Crystal & Space group & experiment & Functional & Result \\
\hline
huebnerite MnWO4 & - & bulk modulus 131 GPa (single crystal, high-pressure single-crystal diffraction of Macavei and Schulz) & r2SCAN+U & incompressibility 139 GPa \\
In4Te3 & Pnnm, orthorhombic & formation enthalpy -235.5 kJ/mol (powder, 298.15 K, bomb calorimetry of the reaction with Te to InTe) & r2SCAN+rVV10 & formation energy -0.4 eV per atom \\